Computed values

Task: estimate the PBE0@PBE result for MgAl<sub>4</sub>HfN<sub>6</sub> (Cm).
Answer: theoretical lowest direct band-gap energy E<sub>dir</sub> 5.910 eV

Q: What does PBE+D3 give for ordered In<sub>0.75</sub>Ga<sub>0.25</sub>P (P-43m) (-1% uniaxial strain along [110])?
A: The theoretical lowest direct band-gap energy E<sub>dir</sub> is 0.564 eV.
When In0.75Ga0.25P (P63mc) is measured, the band gap is 1.6 eV (nanostructure, 10 K, photoluminescence assigned to band-to-band emission).

Task: estimate the PBEsol result for orthorhombic ruthenium diboride (+1% uniaxial strain along [001]).
Answer: DOS within ~0.2 eV of E<sub>F</sub> 0.218 states/eV per atom, strain energy 1.877 meV/atom and longitudinal stress in uniaxial tension (+) or compression (−) 6.623 GPa

Q: What does MACE-MPA-0 (machine-learned potential) give for CaTiO3 (Pm-3m) (on the lattice of SrTiO3) (remark: without LO-TO splitting)?
A: The maximum zone-center phonon frequency (no LO-TO splitting) is 515 cm-1.

Task: estimate the PET-OMAD-S (machine-learned potential) result for ZrNb<sub>2</sub>N<sub>3</sub> (P-3m1).
Answer: atomic volume 10.9 Å3/atom

Task: estimate the PBEsol result for Co<sub>4</sub>NiSi<sub>10</sub> (R-3m).
Answer: DOS within ~0.4 eV of E<sub>F</sub> 0.271 states/eV per atom

Q: What does HSE06 give for copper metastannate (CuSnO<sub>3</sub>) (R-3) (remark: not the ground state)?
A: The theoretical VBM–CBM gap is 0.00 eV.

Q: What does PBE give for MgY<sub>2</sub>Te<sub>4</sub> (P-6m2) (remark: doubtful)?
A: The static dielectric constant ε<sub>0</sub> is 14.3.

Q: What does SevenNet-l3i5 (machine-learned potential) give for Ti<sub>6</sub>VSiC<sub>4</sub> (P-6m2)?
A: The c<sub>44</sub> is 61.85 GPa, the Poisson's ratio (Voigt–Reuss–Hill average) is 0.301, the longitudinal sound velocity v<sub>l</sub> (polycrystalline) is 7.769 km/s, the aggregate shear-wave velocity V<sub>S</sub> is 4.143 km/s and the elastic-constant Debye temperature T<sub>D</sub> is 597.6 K.

Task: estimate the LDA result for ordered Zr<sub>0.5</sub>Ti<sub>0.5</sub>Ge (Amm2) (+1% biaxial strain in the (001) plane).
Answer: lattice parameter a 7.508 angstrom, lattice parameter b 3.816 angstrom, lattice parameter c 4.678 angstrom, ρ 7.045 g/cm³, average nearest-neighbour interatomic distance 2.644 angstrom and min. Zr–1NN distance 2.755 angstrom

Task: estimate the r²SCAN result for CuAu-I ordered In<sub>0.5</sub>Ga<sub>0.5</sub>As.
Answer: atomic volume 25.5 Å3/atom

Task: estimate the PBEsol result for Ba2ZrTiO6 (P4/mmm).
Answer: atomic volume 13.7 Å3/atom